How well do first-principles methods describe Ce2Re3Si5 (P4/mnc)?

Band gap: calculated: r²SCAN 0.00 eV | lab: 0 eV (a metal, no gap)